Within r²SCAN, hexagonal KAs4O6I (P6/mmm, #191) is found to have a cell volume per atom of 18.8 A^3/atom. In the lab, it shows a volume of 18.35 Å³/atom (diffraction). Within PBE, hexagonal InAlO3 (indium aluminum oxide) (P63/mmc, #194) (3 GPa) is found to have a cell volume per atom of 11.1 A^3/atom. Within PET-MAD-S 1.6 (machine-learned potential), trigonal Sn2GeSi (P3m1, #156) is found to have a cell volume per atom of 28.2 A^3/atom. Within PBEsol, Fe6CoNi (Amm2) is found to have a cell volume per atom of 11.0 A^3/atom.